1. ordered Cd0.25Hg0.25Zn0.5Te [Cm], -1% uniaxial strain along [100]: PET-OMat-S (machine-learned potential) (remark: without LO-TO splitting) highest-frequency Γ mode without LO–TO splitting 169 cm^-1
2. CsLiMgO2 [C2/m]: MACE-MPA-0 (machine-learned potential) (remark: without LO-TO splitting) highest-frequency Γ mode without LO–TO splitting 547 cm^-1
3. Ti4RhCu3 [P4mm]: DFT (PBEsol) (remark: without LO-TO splitting) highest-frequency Γ mode without LO–TO splitting 303 cm^-1
4. fluorite titanium dioxide: DFT (PBEsol) (remark: without LO-TO splitting) highest-frequency Γ mode without LO–TO splitting 578 cm^-1; vs lab value: TiO2 (rutile, P42/mnm): highest zone-centre phonon 826 cm⁻¹ (Raman)